Computed values

Calculations on the (001) surface of Zr (Fm-3m) (11.3 Å film) with r2SCAN meta-GGA yield a workfunction of 3.8 eV. In the lab, Zr (P63/mmc) shows a work function of 4.05 eV (photoelectric measurement).

Calculations on the (10-10) IrMn3 surface (P6_3/mmc, no. 194) (8.8 Å slab) with WC (remark: doubtful) yield a density of states N(E) averaged over approximately E_F ± 0.2 eV of 0.982 states/eV per atom.

With PBEsol+D3(BJ), we obtain for Te substituting for As in Al2AsSb (P-4m2) (1 in 8) (remark: doubtful: it includes the strain energy of another functional's geometry) a ΔE_sub of 0.9 eV.

With DFT (PBE), we obtain for a neutral H vacancy defect (Vac(H)) (next to 1 Ca, 1 H and 2 Mg) in CaH8Mg3 (Immm, no. 71) (24-site supercell) a calculated widest gap in the density of states around E_F of 2.028 eV and a calculated E_gap (HOMO-LUMO) of 0.164 eV.

Calculations on the (11-20) As4Ga4InSb surface (R3m, no. 160) (8.3 Å slab) with HSEsol yield a calculated E_g (direct) of 1.661 eV.

Calculations on In substituting for Ag in B11 TiAg (P4/nmm) (12.5% In) with DFT (PBEsol) yield a density of states N(E) averaged over approximately E_F ± 0.4 eV of 0.599 states/eV per atom.

With rVV10, we obtain for a sheet of SnGe3I8 (R-3m) (3 layers) an electron affinity (EA) of 4.1 eV.

With DFT (PBE), we obtain for the (101) NiZr2 surface (I4/mcm, no. 140) (8.0 Å slab) a density of states N(E) averaged over approximately E_F ± 0.2 eV of 1.192 states/eV per atom.

With r²SCAN+rVV10, we obtain for P substituting for Ge (P(Ge)) in C3GeSi4 (P-43m, no. 215) (1-in-4 replacement) (remark: doubtful: it includes the strain energy of another functional's geometry) a ΔE_sub of -2.7 eV.

Calculations on W substituting for Ta (W(Ta)) (next to 6 C) in CMoNTa (P3m1, no. 156) (1-in-8 replacement) with DFT (PBE) yield a density of states N(E) averaged over approximately E_F ± 0.4 eV of 0.335 states/eV per atom.

Calculations on the (10-10) AuPd surface (R-3m, no. 166) (5.7 Å slab) with DFT (PBEsol) yield a workfunction of 5.3 eV.

Calculations on neutral H at an interstitial site (H(i)) in chromium monosilicide (P2_13, no. 198) (in the chromium-rich limit, using a cell of 32 atoms) with revTPSS (remark: doubtful: it includes the strain energy of another functional's geometry) yield a formation energy of 0.2 eV.